DFT results

Crystal, Symmetry, System, observed, Functional, Remark, Result
ZrAs, F-43m, -, ZrAs (P63/mmc): volume = 20.16 Å³/atom (diffraction), revPBE, -, volume 28 Å³/atom
Sc2TaSbN4, P-6m2, -, -, DFT-PBE, -, volume 12 Å³/atom
FePd2PtNi4, P4mm, -, -, MACE-MPA-0 (machine-learned potential), -, bulk modulus 199 GPa
LiCH3O3, Pna21, pressure: 1 GPa, -, r2SCAN+D3(BJ), -, calculated band gap 5.8 eV
ZrWS4, P2/m, -, -, optB88-vdW, doubtful: it includes the strain energy of another functional's geometry, formation energy -1.3 eV/atom
FeCoNi2, R3m, -, -, DFT-PBEsol, -, volume 11 Å³/atom
WSSe, -, two-dimensional structure, -, MS2, doubtful, electron affinity 3.4 eV
AgLi2Sb, Fm-3m, -, -, MACE-MPA-0 (machine-learned potential), -, elastic constant C11 43.19 GPa; elastic constant C12 46.78 GPa; elastic constant C44 38.32 GPa
ordered Hf0.5Ti0.5C, C2/m, "biaxial ε_∥ = +3.6%, (100) plane", -, DFT-r2SCAN, -, lattice constant a 10.36 Å; lattice constant b 3.298 Å; lattice constant c 5.702 Å; density 8.679 g/cm³; mean distance to the nearest neighbour 2.239 Å; shortest distance from C to its first shell of neighbours 2.206 Å
CuPt-ordered GaP0.5As0.5, R3m, -, "GaP0.5As0.5 (alloy, F-43m): band gap = 2.05 eV", PBE0, -, calculated band gap 2.3 eV
AgAl5Te8, F-43m, -, -, RPBE, -, volume 30 Å³/atom
HfTi2Ni2Si3, Pm, -, -, LAK, -, density of states within about 0.2 eV of the Fermi level 0.789 states/eV per atom